Computed values

| crystal | symmetry | case | theory | remark | result | experimental value |
|---|---|---|---|---|---|---|
| tetragonal MgGeBi2 | No. 122 | - | DFT-PBEsol | - | incompressibility 36 GPa | - |
| trigonal Cd3MgSTe3 | No. 156 | - | DFT-r2SCAN | - | ΔEf -0.76 eV per atom | - |
| C15 Cr2Ti | - | [111] axis strained by +1%, remaining dimensions unchanged | DFT-HSE06 | - | softest optical mode frequency at q = 0 (negative if unstable) 238.1 cm⁻¹ | - |
| tetragonal CuTi2Ge | No. 123 | -0.5% biaxial strain parallel to (001) | HSEsol | - | calculated E_gap 0.00 eV | - |
| monoclinic SnGa4Ge3Se4 | No. 8 | - | SevenNet-l3i5 (machine-learned potential) | doubtful: it includes the strain energy of another functional's geometry | mixing enthalpy with respect to R-3m GaGeSe and R-3m GaSnSe 0.607 meV per atom | - |
| cubic ordered Ta0.5Nb0.5Co3 | No. 225 | - | DFT-PBEsol | - | incompressibility 268 GPa | - |
| Ag | Fm-3m | -2% uniaxial strain along [110] | MEAM (force field) | - | average volume per atom 16.8 Å^3/atom | unstrained Ag (Fm-3m): volume 17.06 Å³/atom (diffraction) |
| trigonal BaH2CdO2Cl2 | No. 156 | - | TPSS | - | electron effective mass 0.48 m_0 | - |
| Rb2ZrCl4Br2 | I4/m | - | DFT-r2SCAN | - | ΔEf -2.19 eV per atom | - |
| monoclinic InAgTe2O8 | No. 12 | - | DFT-r2SCAN | - | ΔEf -0.93 eV per atom | - |
| γ-AlTi | - | - | DFT-r2SCAN | - | electronic density of states near the Fermi level (within about 0.2 eV) 0.790 states/eV per atom; average Fermi velocity 4.109 10⁵ m/s; direction-averaged ωp 4.987 eV; ωp (basal plane) 5.187 eV; ωp ∥ c 4.563 eV; ρ × λ (directional average) 9.178 10⁻¹⁶ Ω m² | - |
| TiSn3C4 | P3m1 | - | DFT-r2SCAN | - | calculated smallest direct gap 1.942 eV | - |